Calculated properties

CaBi in No. 194 by PBEsol -> electronic DOS in a window of about ±0.4 eV centered on the Fermi energy 0.339 states/eV per atom
Cu3Nb2O8 in P-1 by vdW-DF-cx (remark: not the ground state) -> electronic DOS in a window of about ±0.4 eV centered on the Fermi energy 0.533 states/eV per atom, largest local magnetic moment (spin contribution) 0.001 Bohr magnetons; vs experiment: ordered moment = 0.69 μB (triclinic, polar helicoidal magnetic phase, powder, for Cu, 1.6 K)
MgY$_3$O in No. 221 by r2SCAN+rVV10 -> electronic DOS in a window of about ±0.4 eV centered on the Fermi energy 0.588 states/eV per atom
CuS (cupric sulfide) in No. 186, +2.4% biaxial strain in the (0001) plane, other dimensions held by OFR2 -> electronic DOS in a window of about ±0.4 eV centered on the Fermi energy 0.855 states/eV per atom
Ta$_4$NbVN$_6$ in No. 174 by r2SCAN+SOC -> electronic DOS in a window of about ±0.4 eV centered on the Fermi energy 0.174 states/eV per atom
CuTi$_2$Sb$_3$ in No. 115 by WC -> electronic DOS in a window of about ±0.4 eV centered on the Fermi energy 0.743 states/eV per atom
Y$_5$Ge$_2$O$_{12}$ in No. 12 by HSE06 -> electronic DOS in a window of about ±0.4 eV centered on the Fermi energy 0.473 states/eV per atom
fcc ruthenium metal by LDA -> electronic DOS in a window of about ±0.4 eV centered on the Fermi energy 1.036 states/eV per atom
Hf$_2$ZrC in No. 12 by optB88-vdW -> electronic DOS in a window of about ±0.4 eV centered on the Fermi energy 0.850 states/eV per atom
TaMnCoGa in F-43m by LDA -> electronic DOS in a window of about ±0.4 eV centered on the Fermi energy 0.544 states/eV per atom
Ta$_2$NbRu$_6$Pt$_3$ in No. 12, at 6 GPa by HSE06 -> electronic DOS in a window of about ±0.4 eV centered on the Fermi energy 0.462 states/eV per atom
Y$_5$In in No. 123 by TM -> electronic DOS in a window of about ±0.4 eV centered on the Fermi energy 1.384 states/eV per atom
La$_2$PtAg$_3$ in No. 25 by WC -> electronic DOS in a window of about ±0.4 eV centered on the Fermi energy 0.678 states/eV per atom
Pt$_2$SnPb in No. 187 by HISS -> electronic DOS in a window of about ±0.4 eV centered on the Fermi energy 0.322 states/eV per atom, maximum zone-centre phonon frequency ω$_{max}$ of the modelled cell 188.5 cm-1
PdCu in No. 166 by HSE06 -> electronic DOS in a window of about ±0.4 eV centered on the Fermi energy 0.385 states/eV per atom
Ga$_3$NSb$_2$ in No. 25, on the lattice of Ga3NAs2 by LDA -> electronic DOS in a window of about ±0.4 eV centered on the Fermi energy 0.186 states/eV per atom
ZrW$_2$AlC$_2$ in No. 194, on the lattice of ZrTa2AlC2 by r²SCAN -> electronic DOS in a window of about ±0.4 eV centered on the Fermi energy 0.489 states/eV per atom
WNbGeSi$_3$ in No. 123 by LDA+SOC -> electronic DOS in a window of about ±0.4 eV centered on the Fermi energy 0.259 states/eV per atom
Mn$_2$FePt$_9$ in No. 164 by PBEsol -> electronic DOS in a window of about ±0.4 eV centered on the Fermi energy 0.815 states/eV per atom, spin polarisation near the Fermi level 4.05 %, VRH shear modulus G 105.8 GPa, aggregate Young's modulus Y (VRH) 278.9 GPa, elastic stiffness c11 418.2 GPa, elastic stiffness c12 186.1 GPa
Ni8Al3B in P422 by BLYP -> electronic DOS in a window of about ±0.4 eV centered on the Fermi energy 0.692 states/eV per atom
Mg$_2$CuAgAl$_2$ in No. 12 by optB86b-vdW -> electronic DOS in a window of about ±0.4 eV centered on the Fermi energy 0.273 states/eV per atom
MnZnO$_2$ in No. 115 by LDA -> electronic DOS in a window of about ±0.4 eV centered on the Fermi energy 0.206 states/eV per atom, spin polarisation near the Fermi level 86.17 %, largest local magnetic moment (spin contribution) 4.253 Bohr magnetons, mixing energy relative to ZnO and MnO in the F$\bar{4}$3m structure 4.349 meV atom⁻¹
FeTiF$_6$ in No. 2 by PBEsol (remark: not the ground state) -> electronic DOS in a window of about ±0.4 eV centered on the Fermi energy 0.494 states/eV per atom, largest local magnetic moment (spin contribution) 3.638 Bohr magnetons
Mn$_2$Fe$_2$InGa$_3$ in No. 69 by MS-PBEl (remark: not the ground state) -> electronic DOS in a window of about ±0.4 eV centered on the Fermi energy 0.509 states/eV per atom, spin polarisation near the Fermi level -20.47 %, largest local magnetic moment (spin contribution) 2.933 Bohr magnetons